Computed values

1. Cd3Mg2S5 in #44, biaxially strained by +2% in the (100) plane, cell otherwise fixed: r2SCAN (remark: without LO-TO splitting) highest phonon wavenumber at q = 0 (without LO–TO splitting) 333 cm^-1
2. TaP in #109, (001) in-plane biaxial strain of -0.8%: MACE-MPA-0 (machine-learned potential) (remark: without LO-TO splitting) highest phonon wavenumber at q = 0 (without LO–TO splitting) 340 cm^-1; vs measured: unstrained TaP (I41md): highest zone-centre phonon = 411 cm⁻¹ (single crystal, Raman at room temperature)
3. Ga2CuLiSe4 in #82: vdW-DF (remark: without LO-TO splitting) highest phonon wavenumber at q = 0 (without LO–TO splitting) 360 cm^-1
4. Ga4CaBaO8 in #44, pressure: 20 GPa: PBEsol (remark: without LO-TO splitting) highest phonon wavenumber at q = 0 (without LO–TO splitting) 827 cm^-1
5. Ga4PNSb2 in #38: PET-OMat-S (machine-learned potential) (remark: without LO-TO splitting) highest phonon wavenumber at q = 0 (without LO–TO splitting) 446 cm^-1
6. Cd2SnSiAs4 in I-4: PBEsol (remark: without LO-TO splitting) highest phonon wavenumber at q = 0 (without LO–TO splitting) 367 cm^-1
7. NbTaAsP3 in #8: PBEsol (remark: without LO-TO splitting) highest phonon wavenumber at q = 0 (without LO–TO splitting) 392 cm^-1
8. NbWMo2 in Imm2: PET-OMAD-S (machine-learned potential) (remark: without LO-TO splitting) highest phonon wavenumber at q = 0 (without LO–TO splitting) 266 cm^-1
9. CuCN in #160, lattice fixed to that of AgCN: rVV10 (remark: without LO-TO splitting) highest phonon wavenumber at q = 0 (without LO–TO splitting) 1999 cm^-1
10. Rb4AuHCl2 in P2/m: r2SCAN+D3(BJ)-ATM (remark: without LO-TO splitting) highest phonon wavenumber at q = 0 (without LO–TO splitting) 450 cm^-1
11. Al2Ga2SbAs3 in Pmm2, -0.75% biaxial strain in the (001) plane: HSE06 (remark: without LO-TO splitting) highest phonon wavenumber at q = 0 (without LO–TO splitting) 385 cm^-1
12. Sn4SiGe3 in Pmm2: PBEsol (remark: without LO-TO splitting) highest phonon wavenumber at q = 0 (without LO–TO splitting) 329 cm^-1
13. open-framework Si (Si24), uniaxial strain ∥ [010]: -1.6%: PBEsol (remark: without LO-TO splitting) highest phonon wavenumber at q = 0 (without LO–TO splitting) 541 cm^-1; vs measured: unstrained Si (Fd-3m): highest zone-centre phonon = 521 cm⁻¹ (at room temperature, by Raman spectroscopy)
14. HgZn2CdSeTe3 in #8, biaxially strained by +2% in the (001) plane, cell otherwise fixed: HSE06 (remark: without LO-TO splitting) highest phonon wavenumber at q = 0 (without LO–TO splitting) 168 cm^-1
15. L12 Ir3Nb, (001) in-plane biaxial strain of +0.75%: HSE06 (remark: without LO-TO splitting) highest phonon wavenumber at q = 0 (without LO–TO splitting) 179 cm^-1
16. HgZnPt2Hf2 in #12, biaxially strained by +1.6% in the (001) plane, cell otherwise fixed: r2SCAN (remark: without LO-TO splitting) highest phonon wavenumber at q = 0 (without LO–TO splitting) 193 cm^-1
17. Pd2HfLa in #123: PBEsol (remark: without LO-TO splitting) highest phonon wavenumber at q = 0 (without LO–TO splitting) 150 cm^-1
18. SrAsH in #11, (010) in-plane biaxial strain of +1.6%: r2SCAN (remark: without LO-TO splitting) highest phonon wavenumber at q = 0 (without LO–TO splitting) 2001 cm^-1
19. L21 AlCu2Ti, (001) in-plane biaxial strain of -0.8%: PBEsol (remark: without LO-TO splitting) highest phonon wavenumber at q = 0 (without LO–TO splitting) 300 cm^-1
20. Al5AsSb4 in #44, pressure: 0.5 GPa: r2SCAN (remark: without LO-TO splitting) highest phonon wavenumber at q = 0 (without LO–TO splitting) 345 cm^-1
21. Y3TaO7 in Cmcm: r2SCAN (remark: without LO-TO splitting) highest phonon wavenumber at q = 0 (without LO–TO splitting) 886 cm^-1
22. PtRhAl2 in I-4m2: PBEsol (remark: without LO-TO splitting) highest phonon wavenumber at q = 0 (without LO–TO splitting) 321 cm^-1
23. ZnCuZr2 in #123: r2SCAN (remark: without LO-TO splitting) highest phonon wavenumber at q = 0 (without LO–TO splitting) 187 cm^-1
24. Pb3HgSe3Te in R3m: PBEsol (remark: without LO-TO splitting) highest phonon wavenumber at q = 0 (without LO–TO splitting) 139 cm^-1